DFT results

Crystal & Space group & System & Theory & Remark & Result & observed \\
\hline
TiSiC2 & P63mc, no. 186 & - & DFT-LDA & - & average electron effective mass 0.35 m0 & - \\
argutite (GeO2) & - & - & GGA-PBEsol & - & calculated band gap 1.6 eV & band gap 4.6 eV (rutile, single crystal, spectroscopic ellipsometry) \\
PdAu7 & Fm-3m & - & r²SCAN & - & bulk modulus B_0 157 GPa & - \\
ZnSr2N2 & I4/mmm, no. 139 & -1% biaxial strain parallel to (100) & GGA-PBEsol & doubtful & average electron effective mass 0.56 m0 & - \\